DFT results

[r²SCAN] In2AsP (P4/nmm, no. 129), 2:2 superlattice: volume = 21.9 Å³/atom
[TM] Ni3Cu (C2/m, no. 12): net moment = 0.41 μB/atom
[HSE12] SrCuP (P-6m2, no. 187): volume = 21.0 Å³/atom
[GGA-PBEsol] IrPtCu (C2/m, no. 12): density of states within about 0.4 eV of the Fermi level = 1.028 states/eV per atom
[r2SCAN+D3(BJ)] LuScH2Br4 (P-3m1), 2 + 2 superlattice: density = 5.580 g/cm³, mean distance to the nearest neighbour = 2.464 Å, lattice constant a = 3.656 Å, lattice constant c = 27.84 Å, mean distance from Lu to its 3 nearest neighbours = 2.111 Å, mean distance from Sc to its 3 nearest neighbours = 2.111 Å
[r²SCAN] Cu5Au5Sn2 (P21, no. 4), 2:2 superlattice: mean distance from Au to its 12 nearest neighbours = 2.909 Å, mean distance from Cu to its 12 nearest neighbours = 2.777 Å
[GGA-PBEsol] CVMo (P3m1, no. 156), 3:3 superlattice: energy of formation = -0.32 eV/atom
[GGA-PBEsol] HfNiAuSi2 (I-4m2, no. 119): energy of formation = -0.51 eV/atom
[optPBE-vdW] Pt3Al (Pm-3m, no. 221): density of states within about 0.4 eV of the Fermi level = 0.597 states/eV per atom
[r²SCAN] Cd2ScN (R-3m): density = 6.356 g/cm³, mean distance to the nearest neighbour = 2.531 Å, lattice constant a = 3.471 Å, lattice constant c = 21.31 Å, mean distance from Cd to its 3 nearest neighbours = 2.351 Å
[PBEsol+DMFT] CaCoSi (P4/nmm, no. 129): calculated band gap = 0.00 eV
[r²SCAN] CoNiPdInSb (Pmc21, no. 26), 2:2 superlattice (remark: doubtful): net moment = 0.17 μB/atom
[GGA-PBEsol] LaYCd6 (P4/mmm), 3 + 3 superlattice (remark: doubtful: the k-mesh, or the interpolation on it, may be too coarse): density of states within about 0.4 eV of the Fermi level = 0.390 states/eV per atom
[r²SCAN] TaNb2SiGe (Pmc21), 4 + 4 superlattice: volume = 16.2 Å³/atom
[HSEsol] wurtzite GaSb (P63mc): calculated band gap = 0.64 eV; vs observed: GaSb (P63mc): band gap 0.84 eV (nanostructure, monochromated valence EELS onset)
[HSE] Sr2Fe2As2N (C2/m): calculated band gap = 0.00 eV
[MACE-MPA-0 (machine-learned potential)] Hf2CTe (R3m): elastic constant C44 = 89.42 GPa, highest zone-centre vibration of the computed cell = 396.2 cm⁻¹, Poisson's ratio (Hill average) = 0.269, longitudinal speed of sound in a polycrystal = 4.740 km/s, transverse speed of sound in a polycrystal = 2.663 km/s, elastic Debye temperature = 341.1 K
[DFT-LDA] Ag2AlGaO4 (P-6m2), 2 + 2 superlattice: calculated band gap = 0.97 eV
[PET-OMat-S (machine-learned potential)] NbMnNi2 (I4/mmm, no. 139): shear modulus (Hill average) = 70.84 GPa, Young's modulus (Hill average) = 178.3 GPa, elastic constant C11 = 151.4 GPa, elastic constant C12 = 79.18 GPa, elastic constant C13 = 119.0 GPa, elastic constant C33 = 241.5 GPa
[PET-OMat-S+D3(BJ) (machine-learned potential)] Bi2Se2ICl (P3m1), 1 + 1 superlattice: bulk modulus = 23 GPa
[GGA-PBEsol] CsRbKCu3AsP (R3m, no. 160), 1:1 superlattice: mean electron mass = 0.54 m_e
[r²SCAN] Cd2C3 (C2/m, no. 12): density = 5.731 g/cm³, mean distance to the nearest neighbour = 1.709 Å, lattice constant a = 6.799 Å, lattice constant b = 3.969 Å, lattice constant c = 6.140 Å, β of the conventional cell = 114.2 °
[GGA-PBEsol] ζ-Ta4C3: energy of formation = -0.70 eV/atom
[vdW-DF3-opt1] Cr3Si-type Mo3Si: density of states within about 0.4 eV of the Fermi level = 0.490 states/eV per atom
[PET-OMAD-S (machine-learned potential)] ScZr3P2 (I4mm, no. 107): volume = 18.0 Å³/atom
[EAM (force field)] Ta4W2TiAl (P4/mmm, no. 123), 1:1 superlattice (remark: doubtful: it relaxed to a cell whose proportions differ from the given one's by over 8%): shear modulus (Hill average) = 66.03 GPa, Young's modulus (Hill average) = 175.5 GPa, elastic constant C11 = 230.3 GPa, elastic constant C12 = 135.4 GPa, elastic constant C13 = 146.5 GPa, elastic constant C33 = 220.7 GPa
[r2SCAN+D4] Po2Bi2S, two-dimensional crystal, parallel bilayer, Po-on-Bi stacking: ionization energy = 4.99 eV
[PET-MAD-S 1.6 (machine-learned potential)] BaBiN3 (Pm-3m, no. 221): volume = 16.6 Å³/atom
[DD-r2SCANH] zinc-blende CdSe (F-43m): calculated band gap = 1.63 eV; vs observed: band gap 1.7 eV (zincblende, 300 K)
[GGA-PBEsol] Pd2Pb2SeS (P21, no. 4), 4:4 superlattice: volume = 20.9 Å³/atom
[GGA-PBEsol] Ga2Se2S (I41md, no. 109): mean electron mass = 0.20 m_e
[HLE16] HfAuGa (F-43m, no. 216) (remark: doubtful): mean electronic relative permittivity = 28.48, long-wavelength refractive index (mean over directions) = 5.337